DFT results

formula & space group & case & theory & remark & result & observed \\
\hline
SiH4 adsorbed on Si-terminated ZrSi2(021) (axes c < a < b) & - & - & detailed balance with unit sticking on rev-vdW-DF2 & this method missed its lab check on binding energies & base-10 logarithm of the desorption rate constant in s⁻¹ at 200 °C 11.6; base-10 logarithm of the desorption rate constant in s⁻¹ at 300 °C 12.1; base-10 logarithm of the desorption rate constant in s⁻¹ at 400 °C 12.4 & - \\
L12 scandium trialuminide & Pm-3m & substitutional nickel impurity at the scandium site (NiSc) & DFT (PBEsol) & not checked against measurements & hydrostatic strain-induced shift in formation energy at ΔV/V = -1.5% -42 meV; hydrostatic strain-induced shift in formation energy at ΔV/V = +1.5% 37 meV; change in defect formation energy at -2% biaxial strain in the (001) plane, most favorable orientation -209 meV; change in defect formation energy at +2% biaxial strain in the (001) plane, most favorable orientation 3 meV; formation energy at -1% strain under [100] uniaxial stress relative to the unstrained crystal, energetically most favourable orientation -40 meV; formation energy at +1% strain under [100] uniaxial stress relative to the unstrained crystal, energetically most favourable orientation -26 meV & - \\
AlH2⁺ + SH + 2e⁻ channel in electron ionization of gas-phase AlH2(SH) & - & - & CCSD(T)//ωB97X-D3(BJ) & not checked against measurements & Eth (thermochemical, 0 K) 11.22 eV & - \\
one oxygen atom introduced into the amorphous MoN structure & - & in one cell, at the highest saddle of the easiest endless path, with nearby atoms Mo 1.99, Mo 2.11, Mo 2.12, Mo 2.17 Å away & DFT (r2SCAN) & a learned potential made the glass & Bader charge on O -1.17 e; estimated oxygen partial volume v_O 8.6 Å^3; change in the cell's magnetic moment on adding O 1.05 μB; largest displacement of any host atom (here N) 1.58 angstrom & - \\
α-cristobalite SiO2(101) with 4.9 single silanols per nm² & - & band of the O-H stretch of weakly hydrogen-bonded OH bonded to Si (the higher in wavenumber of 2 such; one mode per cell) at the reacting site after the step Hf-O-H* + ZrCl4 → Hf-O-ZrCl3* + HCl (earlier: HfCl4 binds at O-H and loses Cl as HCl, then H2O replaces the grafted group's Cl with OH, releasing HCl (three times)), 1.6 nm² cell & r²SCAN+rVV10 & not checked against measurements; the product may have lower forms & IIR per cell (E ⊥ surface) 160 km/mol & - \\
molybdenum & Im-3m & substitutional rhodium impurity (RhMo) & RPBE + defect scattering theory & - & dilute-limit defect resistivity per at.% 5.89 μΩ cm per at.% & - \\
perovskite SrTiO3 with 2 Sn for Ti in 8 formula units & - & one quasi-random cell, stress-free, space group Cmc21, pseudocubic axes a ≤ b ≤ c & r²SCAN+rVV10 & this method missed its lab check; the cell is polar, so this may be a frozen ferroelectric's response; its symmetry isn't settled; omits the quantum motion that keeps real SrTiO3 non-polar & ω_soft (E ∥ a) 128 cm-1; b-axis soft-mode frequency 16 cm-1; polar soft-mode frequency ωSM along c 16 cm-1; proportion of the ionic dielectric response along a arising from the soft phonon 0.17; soft-mode dielectric strength normalised to the sum over all polar phonons (E ∥ b) 0.89; fractional soft-mode contribution to ε_ion along c 0.89 & - \\
the reaction CuH* + H* → Cu* + H2* on Al-terminated θ-CuAl2(001) & - & - & harmonic transition-state theory on rev-vdW-DF2 & this method missed its lab check on barriers; the saddle is only one stage's, and another may be higher; a lower minimum lies just before the saddle; DFT didn't follow the whole path & 200 °C forward rate constant per site at unit coverages, log10(k/s⁻¹) 6.7; 300 °C forward rate constant per site at unit coverages, log10(k/s⁻¹) 7.9; 400 °C forward rate constant per site at unit coverages, log10(k/s⁻¹) 8.7 & - \\
gas-phase reaction WOBr2 → WBr2 + O & - & - & RPBE//PBE0-D3(BJ) & not checked against measurements; a ground state's spin is unsure & ΔH_rxn at 298 K 746.6 kJ/mol & - \\
Ta(NtBu)(NMe2)3 adsorbed on bare Cu(111) & - & molecular adsorbate, areal density 0.67 nm⁻² & r²SCAN+rVV10 & - & surface deformation energy 0.27 eV; adsorbate preparation energy 2.30 eV; interaction energy of the deformed adsorbate and surface -4.56 eV; nonlocal vdW term of the adsorption energy -1.26 eV & - \\
orthorhombic molybdenum hexafluoride & - & - & rev-vdW-DF2 & has imaginary modes & atomic volume 14.9 Å³ per atom & volume = 14.84 Å³/atom (diffraction) \\
the reaction BBB* → B2* + B* on Si-terminated PtSi(011) (axes b < a < c) & - & - & rev-vdW-DF2 & the surface itself rearranges & boron–boron distance in the transition structure (bond being broken) 2.15 angstrom; absolute value of the transition-state imaginary frequency, frozen slab 116 cm-1; net Bader charge of the adsorbate at the transition state -1.68 e; change in forward activation energy on including zero-point energy -0.06 eV & - \\
the third intermediate in the aqueous cleavage of the Si-N bond of Si(NH2)F2-N(SiH3)2 (a cluster model of silicon nitride) by HF2⁻ & - & 3 further explicit waters, etchant at 1 mol/L, associative path; at this point: adduct & ωB97M-V/SMD//B3LYP-D4 & - & Wiberg index of the scissile Si–N bond to the leaving group 0.59; IAO atomic charge at the Si centre 1.90 e; leaving N atom charge (IAO) -1.34 e; Wiberg bond order of the new Si–O bond 0.48 & - \\
InGaZnO4 with an amorphous structure & - & Zn atom (bonded to 4 O; 1.98 Å from the defect) at an O vacancy (charge +2; the missing O was bonded to 1 Ga and 2 Zn; nearest metals Zn at 2.0 Å, Zn at 2.0 Å, Ga at 2.6 Å, Ga at 2.9 Å and In at 3.7 Å) & DFT (r2SCAN) & such values missed their lab check; a learned potential made the glass; includes a lasting rearrangement of the glass & electric quadrupole interaction constant C_Q(⁶⁷Zn) 28.3 MHz; quadrupole asymmetry parameter η 0.39 & - \\
non-crystalline SiCN hydrogenated to 39 at.% H (cell formula Si36N22C28H54) & - & reaction Si-H + HBr → Si-Br + H2 of one molecule with one Si-H bond, one site selected for low TS energy, d(Si–H) = 1.5 Å, attacked Si with 1 H, 1 N and 2 C neighbors, leaving H with 1 Si & r²SCAN+rVV10 & the glass is a bond-switching model; the highest of 2 saddles & calculated zone-centre energy gap of the cell at the reaction's saddle point 3.77 eV & - \\
aqueous Si-N scission with F⁻ as the etching species (Si(OH)3-N(CH3)2 cluster for SiCN) & - & 3 extra explicit H2O, [etchant] = 1 M, associative pathway & r²SCAN-D4/SMD//B3LYP-D4 & this method missed its lab check; ωB97M-V's Si-N barriers are far below those from measured etch rates & ΔG‡(25 °C, largest rise from reactants or any earlier minimum) 38.4 kJ/mol; decadic logarithm of the Eyring–Polanyi rate per bond in s⁻¹ at 25 °C with etchant at 1 mol dm⁻³ 6.1 & - \\
capture of a free electron by vapor-phase Rh(CO)2(NO) with dissociation to Rh(CO)(NO)⁻ + CO & - & - & B2GP-PLYP-D3(BJ)//ωB97X-D3(BJ) & not checked against measurements & Eth (thermochemical, 0 K) 0.61 eV & - \\
In-Ga-Zn oxide (amorphous, 5:1:3 metal atomic ratio) & - & In atom (bonded to 6 O at 2.13 to 2.37 Å), pristine, quenched model 1 & DFT (r2SCAN) & such values missed their lab check, which had only other elements; a learned potential made the glass & quadrupole coupling constant C_Q of ¹¹⁵In 188 MHz; quadrupole asymmetry parameter η 0.85 & - \\
reactant complex of the gas-phase protolysis ZnCl2 + HN(CH3)2 → Zn(N(CH3)2)Cl + HCl & - & calculated as a singlet & ωB97X-D3(BJ) & - & distance between the H and Cl atoms that become bonded in the reaction 3.17 angstrom; Mayer bond order (MBO) of the H–Cl bond created during the reaction 0.00 & - \\
hydrogenated amorphous carbon (a-C:H) with 36% H (modelled as C96H54) & - & reaction C=C + HF → C(F)-CH of one molecule with one C=C bond, at one 1.37 Å bond picked for a low product, with the attacked C bonded to 1 H and 2 C, and the double bond's other C to 3 C at angles of 108° and 127° to the bond & r²SCAN+rVV10 & not checked against measurements; the glass is a bond-switching model & pre-reactive complex energy relative to the separated reactants (free molecule and empty glass) -0.42 eV & - \\
the reaction Al(CH3)3Cl* → Al(CH3)3* + Cl* on Al-terminated Al3Ta(110) & - & - & RPBE//rev-vdW-DF2 & this method puts whole depositions too far uphill & reaction energy E_rxn, non-interacting separate adsorbates -0.15 eV & - \\
4H-silicon carbide & - & substitutional chlorine impurity at the carbon site neighboring a substitutional phosphorus impurity at the carbon site (ClC–PC), 4H host, C1-symmetric defect of net charge -1 & DFT (r2SCAN) & - & interatomic distance d_P–Si from the defect P, averaged over 4 adjacent Si atoms 2.120 angstrom; total magnetic moment (spin contribution) 1 Bohr magnetons & - \\
clean Ru(0001) & - & 3-hexyne adsorbed, lateral cell area 1.01 nm², under 10 Pa of gas & transition-state theory on rev-vdW-DF2//r²SCAN+rVV10 & this method missed its lab check on desorption & log10 of the equilibrium fractional coverage by the intact molecule at 250 °C, ignoring reactions 0.0 & - \\
wurtzite zinc oxide & - & substitutional arsenic impurity at the zinc site (AsZn), charge +2, spin 1/2, about C3v symmetry, nucleus: O with 1 As at 1.79 Å and 3 Zn at 2.16 Å, 1.79 Å from the atom with the most spin & hybrid DFT (HSE06) & this charge is never the stable one & site-projected net spin of p character (PAW sphere) 0.047 electrons & - \\
defect-free O site near the all-amorphous interface of Al2O3 on InGaZnO4 & - & 2.4 Å into the amorphous InGaZnO4 from interface 1, total charge +1, reaction: O-H → H on another O, sought towards the channel's middle & r²SCAN + harmonic transition-state theory & one path at one site in one model; may include a change elsewhere in the stack; an end point may not be fully relaxed; only H's modes are counted, with one too many at the saddle; no tunnelling; not checked against measurements & kH/kD for the forward reaction at 125 °C 1.1; kH/kD for the forward reaction at 400 °C 1.1 & - \\
NbF4 + SiH3F abstraction channel of the gas-phase NbF5 + SiH3 reaction & - & - & transition-state theory with Eckart tunneling on PBE0-D3(BJ)//ωB97X-D3(BJ) & not checked against measurements; overstated, as the saddle lies below the reactants & log10 k_HPL at 100 °C (k in cm³/molecule/s) -13.4; log10 k_HPL at 200 °C (k in cm³/molecule/s) -13.3; log10 k_HPL at 300 °C (k in cm³/molecule/s) -13.3; log10 k_HPL at 400 °C (k in cm³/molecule/s) -13.2 & - \\
gas-phase reaction [BH2Br]2 → 2 BH2Br & - & - & CCSD(T)//PBE0-D3(BJ) & not checked against measurements & dissociation enthalpy at 298 K 88.7 kJ/mol & - \\
the gas-phase reaction TaCl → Ta + Cl & - & - & ωB97M(2)//PBE0-D3(BJ) & spin-orbit coupling is treated only roughly; a ground state's spin is unsure; the program warned about an electronic state & DH_298 (bond dissociation enthalpy) 406.9 kJ/mol & - \\
gold & Fm-3m & Si substituting for Au at the unstable stacking fault for 1/6[11-2] slip on (111) & DFT (r2SCAN) & not checked against measurements & segregation energy at the site closest to the fault plane (negative = bound) -0.091 eV; Δγ per 1% of sites (dilute random solution estimate) -5.6 mJ/m² & - \\
tetragonal (P42/nmc) Hf0.5Zr0.5O2:Sb with Sb at a cation-site fraction of 18.8% and compensating V_O at an O-site fraction of 4.69% & - & σ = 0, single SQS configuration, Hf13Zr13Sb6O61 & DFT-LDA & the same calculation in r2SCAN+rVV10 missed its lab check; the tetragonal cell is distorted, and is tetragonal only on average & energy referenced to the polar Pca21 structure -21.3 meV per formula unit & - \\
gas-phase dissociative electron attachment e⁻ + Si(NMe2)3(OEt) → Si(NMe2)3⁻ + OEt & - & - & B2GP-PLYP-D3(BJ)//ωB97X-D3(BJ) & not checked against measurements; a structure keeps a stray imaginary mode & Eth (thermochemical, 0 K) 4.25 eV & - \\
m-hafnium oxide & - & substitutional scandium impurity at the hafnium site (ScHf), total spin moment of 1 μB in the 0 charge state and 0 μB in the -1 charge state & DD-r²SCAN & the same atoms are lower as another defect & (−1/0) defect level above the top of the valence band 1.07 eV; (−1/0) defect level below the bottom of the conduction band 5.51 eV & - \\